orthorhombic CrMn3Ni2 [Amm2] (biaxial ε∥ = +2.4%, (001) plane) was studied in WC, where its electronic DOS in a window of about ±0.2 eV centered on the Fermi energy equals 1.427 states/eV per atom, its E_strained − E_unstrained equals 16.66 meV atom⁻¹ and its mean in-plane stress σ∥ (positive = tensile) equals 9.912 GPa.
Measurements on unstrained NaFeF3 (Pnma) find an ordered moment of 4.242 μB (for Fe, powder neutron diffraction). Within LDA, NaFeF3 [Cmcm] (+1% uniaxial strain along [010]) is found to have an electronic DOS in a window of about ±0.2 eV centered on the Fermi energy of 0.714 states/eV per atom, a spin polarization P close to the Fermi level of -100 %, a highest spin moment of any atom of 3.594 Bohr magnetons, an E_strained − E_unstrained of 0.079 meV atom⁻¹ and an applied uniaxial stress (σ > 0 for tension) of 0.665 GPa.
tetragonal Ca2IrNi3P4 [P-4m2] (P = 4 GPa) was studied in r²SCAN+SOC, where its electronic DOS in a window of about ±0.2 eV centered on the Fermi energy equals 0.503 states/eV per atom.
Within LDA, tetragonal ScZr4TiSi4 [P4/m] is found to have an electronic DOS in a window of about ±0.2 eV centered on the Fermi energy of 0.999 states/eV per atom.
Within SCAN, ZrGe [Pnma] (at 2 GPa) is found to have an electronic DOS in a window of about ±0.2 eV centered on the Fermi energy of 0.216 states/eV per atom.
orthorhombic SnS [Cmcm] (fixed ZnS cell) was studied in HSE, where its electronic DOS in a window of about ±0.2 eV centered on the Fermi energy equals 0.326 states/eV per atom and its mean Fermi speed equals 6.203 10⁵ m/s.
Within LDA, tetragonal In2GeTe4 [I-4m2] is found to have an electronic DOS in a window of about ±0.2 eV centered on the Fermi energy of 0.631 states/eV per atom.
In experiments on Fe3Si (Fm-3m), the ordered moment is 1.35 μB (DO3 ordered, for Fe, polarized neutron diffraction). Fe3Si [Fm-3m] was studied in HSE, where its electronic DOS in a window of about ±0.2 eV centered on the Fermi energy equals 0.654 states/eV per atom, its spin polarization P close to the Fermi level equals -65.52 % and its highest spin moment of any atom equals 2.937 Bohr magnetons.
Within r²SCAN, tetragonal Pd5Au [P4/mmm] is found to have an electronic DOS in a window of about ±0.2 eV centered on the Fermi energy of 1.705 states/eV per atom.
Within rMS-RPBEl, CsCl-type PdAl (-0.5% axial strain in the [111] direction) is found to have an electronic DOS in a window of about ±0.2 eV centered on the Fermi energy of 0.312 states/eV per atom, a mean Fermi speed of 10.57 10⁵ m/s, an E_strained − E_unstrained of 0.264 meV atom⁻¹ and an applied uniaxial stress (σ > 0 for tension) of -1.208 GPa.
Within r²SCAN+rVV10, monoclinic ZrTiSe4 [P2/m] (biaxial ε∥ = -1%, (001) plane) is found to have an electronic DOS in a window of about ±0.2 eV centered on the Fermi energy of 0.098 states/eV per atom.
trigonal NbTi2SSe5 [P3m1] was studied in r²SCAN+rVV10, where its electronic DOS in a window of about ±0.2 eV centered on the Fermi energy equals 0.389 states/eV per atom.